DFT results

With PBE, we obtain for a sheet of Si3C5 (-1.6% biaxial strain in its plane) an average nearest-neighbor distance ⟨d_NN⟩ of 1.579 angstrom, a thickness t measured between outermost atomic centres of 3.267 angstrom, a shortest C–X distance (X in the first shell) of 1.370 angstrom and a longest center-to-vertex distance in the C coordination polyhedron of 1.697 angstrom.

Calculations on MgO4Zn3 [Cc] with PBEsol yield a mean atomic volume of 11.9 A^3/atom.

With PBE, we obtain for Ni3Ag3Al2 [Pmm2] (-1% biaxial strain in the (001) plane) a longest center-to-vertex distance in the Ni coordination polyhedron of 2.913 angstrom and a strain component in the direction normal to (001) of 1.220 %.

With PBEsol, we obtain for GeSeSnTe [R3m] (biaxial ε_∥ = -1.5%, (0001) plane) a mean atomic volume of 25.9 A^3/atom.

With rev-vdW-DF2, we obtain for AgClO4Pb4 [P4/n] (biaxial ε_∥ = -1.5%, (001) plane) a strain-induced change in total energy of 2.192 meV per atom and a direction-averaged in-plane stress σ_ip (positive for tension) of -0.927 GPa.

Calculations on a 2D sheet of BiSbSnTe4 (in-plane strain: +1.5%, biaxial) with PBE yield an electron affinity (EA) of 4.60 eV.

With LDA, we obtain for HfO5W [Pm] a theoretical energy gap of 0.36 eV.

With PBEsol, we obtain for L10 iron palladium [P4/mmm] (at p = 1.5 GPa) a mean atomic volume of 13.1 A^3/atom.

With PBE, we obtain for BiF2N2V [Cmmm] (under +4.5% shear between [001] and [100]) a near-Fermi-level density of states (DOS, window half-width ≈ 0.2 eV) of 0.330 states/eV per atom, a degree of spin polarisation around E_F of 13.50 %, a largest local magnetic moment (spin contribution) of 1.106 μB, a strain-induced change in total energy of 5.988 meV per atom and a shear stress component of 3.005 GPa.

Calculations on Ag3Cu2PdSn2 [Pm] (biaxial ε_∥ = +0.5%, (100) plane) with PET-MAD-S 1.6 (machine-learned potential) yield a mean atomic volume of 16.9 A^3/atom.

With MACE-MPA-0 (machine-learned potential), we obtain for TaW [Cmmm] (-4.5% [010] uniaxial strain) a strain-induced change in total energy of 27.58 meV per atom and a uniaxial tensile stress (negative in compression) of -11.47 GPa.

With PET-OMAD-S+D3(BJ) (machine-learned potential), we obtain for BiHf2KO6 [Pmm2] (at p = 5 GPa) a mean atomic volume of 13.2 A^3/atom.

Calculations on GaAl2Sb3 [Imm2] (+2.25% uniaxial strain along [010], other dimensions held) with PBEsol yield a reciprocal of the direction-averaged inverse hole effective mass of 0.138 m_0, a strain-induced change in total energy of 4.233 meV per atom and a uniaxial tensile stress (negative in compression) of 2.080 GPa.

With HSE06, we obtain for AuKO6Se [P312] (at p = 12 GPa) a theoretical energy gap of 2.82 eV.

With PBEsol, we obtain for Sb2SnTe4 [I-4m2] (-1% [001] uniaxial strain) a theoretical energy gap of 0.00 eV.

Calculations on AlN [F-43m] (+2% biaxial strain in the (111) plane, other dimensions held) with PBEsol (remark: without LO-TO splitting) yield a highest Γ-point phonon frequency of 626 1/cm. In the lab, AlN (F-43m) shows a highest zone-centre phonon of 646 cm⁻¹ (film, infrared spectroscopic ellipsometry).

Calculations on BiKO6Ru2 [Imm2] (-3% [001] uniaxial strain) with SevenNet-l3i5 (machine-learned potential) yield a strain-induced change in total energy of 3.535 meV per atom and a uniaxial tensile stress (negative in compression) of -3.178 GPa.

With PBE, we obtain for Hf2InN5Y2 [R-3m] a reciprocal of the direction-averaged inverse hole effective mass of 0.710 m_0.

With r2SCAN+D4, we obtain for a 2D sheet of AsClLuNa (remark: doubtful) an ionization potential of 5.24 eV.

Calculations on MnCoP [P-62m] with rev-vdW-DF2 yield a near-Fermi-level density of states (DOS, window half-width ≈ 0.2 eV) of 0.592 states/eV per atom, a degree of spin polarisation around E_F of -33.88 % and a largest local magnetic moment (spin contribution) of 2.683 μB.

With PBEsol, we obtain for FeMnPdPt [Pmmm] (remark: not the ground state) a near-Fermi-level density of states (DOS, window half-width ≈ 0.2 eV) of 1.108 states/eV per atom, a mean magnitude of the group velocity on the Fermi surface of 3.103 10⁵ m/s, a degree of spin polarisation around E_F of -41.82 % and a largest local magnetic moment (spin contribution) of 3.479 μB.

Calculations on W3GeV5 [Fmm2] with SevenNet-0 (machine-learned potential) yield a bulk modulus of 216 GPa.

With PBEsol, we obtain for HfV3N4 [Cmmm] a mass density of 8.691 g/cm^3, an average nearest-neighbor distance ⟨d_NN⟩ of 2.072 angstrom, a unit-cell parameter a of 5.904 angstrom, a lattice parameter b of 8.405 angstrom, a unit-cell parameter c of 2.983 angstrom and a V-site bond length averaged over the 6 nearest neighbours of 2.082 angstrom.

With PBE, we obtain for WS3 (tungsten trisulfide) [Pm-3m] a mean atomic volume of 25.7 A^3/atom.